When LuCoGa5 (P4/mmm) is calculated with DFT-PBEsol, the resistivity at 300 K of a square wire 8 nm wide is 23.5 μΩ cm. We ran DFT-r2SCAN on LiMgHgGa (F-43m) and found that its net moment is 0.00 μB per atom. When Ga (Fm-3m) is calculated with DFT-r2SCAN, the density is 6.49 g/cm³, the cohesive energy is 2.70 eV/atom and the states at Fermi level is 0.40 per eV per atom. When Ga (Cmce) is measured, the cohesive energy is 2.82 eV per atom (sublimation energy). When Ga (orthorhombic, Cmce) is measured, the density is 5.904 g/cm³ (302.8 K, solid). When LiInGa (Pmma) (wavelength: 250, thickness: 10) is calculated with PBEsol, for the best-conducting or the mean polarisation, the energy of the lowest plasmon for the best-conducting or the mean polarisation is 11.87 eV. When Ta2RuH (I4/mcm) is calculated with DFT-r2SCAN, the computed band gap is 0.00 eV. We ran DFT-r2SCAN on Hg2Sb4O5Br4 (C2/c) and found that its volume is 26.1 Å³ per atom. When GeP2S (Pmn21) is calculated with r2SCAN+rVV10, the hole mass in the heaviest direction is 1.17 mₑ, the holes' distance to the next band at their edge is 1.25 eV, the electrons' least distance to the next band, among the states near their edge is 0.17 eV, the holes' least distance to the next band, among the states near their edge is 1.00 eV and the mean mass of the heavier carrier is 0.61 mₑ. When Na3Tb(BO3)2 (P212121) is calculated with r2SCAN, Reuss's bound at 300 K, the Reuss bulk modulus at 300 K by r2SCAN is 59.9 GPa. When Na3SbSeS3 (R3m) is calculated with DFT-HSE06, the computed band gap is 2.81 eV. We ran DFT-HSE06 on MoO2Cl2·H2O (Pmn21) and found that its computed least direct gap is 3.49 eV. When NaCuTe (P-6m2) is calculated with r2SCAN+rVV10, the volume is 24.2 Å³ per atom. In experiments on NaCuTe (P4/nmm), the volume is 22.73 Å³/atom (diffraction). When TiCuGa2 (P4/mmm) is calculated with a learned potential, quasi-harmonic to first order, on a structure that the potential relaxed and DFT didn't, the mean linear thermal expansion at 300 K by a learned potential is 13.7 10⁻⁶/K, the mean linear thermal expansion from 300 to 1000 K by a learned potential is 14.3 10⁻⁶/K, the mean Grüneisen parameter at 300 K by a learned potential is 1.80, the thermal pressure coefficient at 300 K by a learned potential is 4.85 MPa/K, the thermal expansion along a at 300 K by a learned potential is 14.6 10⁻⁶/K and the thermal expansion along b at 300 K by a learned potential is 14.6 10⁻⁶/K. We ran DFT-r2SCAN on Mg2Rh5GeB2 (P4/mbm) and found that its energy of formation is -0.68 eV per atom. When Y5Pt3 (P4/ncc) is calculated with DFT-r2SCAN, the density is 8.68 g/cm³, the energy above competing phases is -2 meV/atom, the cohesive energy is 5.79 eV/atom and the states at Fermi level is 0.75 per eV per atom. We ran r2SCAN+rVV10 on CsTl3I4 (Pm-3m) and found that its computed least direct gap is 2.52 eV. When RbGaCl4 (Pnma) is calculated with DFT-HSE06, the computed band gap is 6.06 eV.